Within BEEF-vdW, W₄Rh (space group I4/mmm) is found to have an electronic DOS in a window of about ±0.2 eV centered on the Fermi energy of 1.357 states/eV per atom.

NbWAl (space group Imma) was studied in r2SCAN+SOC, where its volume per atom equals 16.5 Å^3/atom.

Within HSE06, Zr₂MgAl (space group Cmmm) (on the lattice of Zr2ZnAl) is found to have an electronic DOS in a window of about ±0.2 eV centered on the Fermi energy of 0.568 states/eV per atom.

Within HSE06+BSE, ilmenite LiNbO₃ (-2% biaxial strain in the (11-20) plane) is found to have a lowest direct exciton binding energy of 0.908 eV, an energy of the lowest optically active exciton of 4.613 eV and a refractive index at λ = 589 nm from the Bethe–Salpeter equation of 2.216. When unstrained LiNbO3 (R3c) is measured, the refractive index is 2.15 (at 1300 nm).

Within PBEsol, SnS₂ (space group I-42d) is found to have a mean electronic dielectric constant ε∞ of 5.917, a mean long-wavelength refractive index of 2.433 and an optical anisotropy Δn (ne − no) of 0.103. In the lab, SnS2 (CdI2 type, P-3m1) shows a refractive index of 2.72 (single crystal, at 2100 nm, in the basal plane, 300 K, reflectivity) and a size of the birefringence of 0.69 (single crystal, at 690 nm). In the lab, SnS2 (P-3m1) shows an electronic permittivity of 5.7 (along c).

Within SevenNet-0 (machine-learned potential), GeSi₆C (space group R3m) (remark: without LO-TO splitting) is found to have a highest phonon wavenumber at q = 0 (without LO–TO splitting) of 610 cm^-1.

Within PET-OMat-S (machine-learned potential), MgCd₂Zn₂Se₅ (space group Imm2) is found to have a Voigt–Reuss–Hill shear modulus of 19.50 GPa, an aggregate Young's modulus Y (VRH) of 51.56 GPa, a νH of 0.322, a longitudinal wave speed cL in a polycrystal of 3.927 km/s, a transverse elastic wave velocity in the polycrystal of 2.011 km/s and a ΘD (elastic) of 224.4 K.

V₃Cu₂ (space group I4/mmm) (at 3 GPa) was studied in LDA, where its electronic DOS in a window of about ±0.2 eV centered on the Fermi energy equals 0.704 states/eV per atom.

Within AM05, SrCaCdTeO6 (space group Cm) is found to have a volume per atom of 13.5 Å^3/atom.

CsPt₂Se₃ (space group R-3m) was studied in r2SCAN, where its volume per atom equals 28.9 Å^3/atom.

Within r2SCAN, HgZn4Se2Te3 (space group R3m) is found to have a volume per atom of 27.5 Å^3/atom.

HfSeH₂ (space group R-3m) (-3% biaxial strain in the (0001) plane) was studied in r2SCAN+rVV10, where its volume per atom equals 12.1 Å^3/atom.

Within r2SCAN0+SOC, InGaAl₄N₃P₃ (space group Cm) (+1.5% uniaxial strain along [100]) is found to have a theoretical band gap of 1.84 eV.

YWF6 (space group Fm-3m) was studied in PBEsol, where its ΔHf equals -2.81 eV per atom.

Rb₂BaCd₂O₄ (space group C2/m) was studied in MS1, where its ΔHf equals -1.49 eV per atom.

Within r2SCAN, Fr₄ZnAsP (space group R3m) is found to have an orientationally averaged effective hole mass (harmonic average) of 1.041 m_e, a highest zone-center phonon frequency of the computed cell of 388.4 cm^-1 and a ΔE_mix vs. R-3m Fr₄ZnP₂ and R-3m Fr₄ZnAs₂ of 0.547 meV/atom.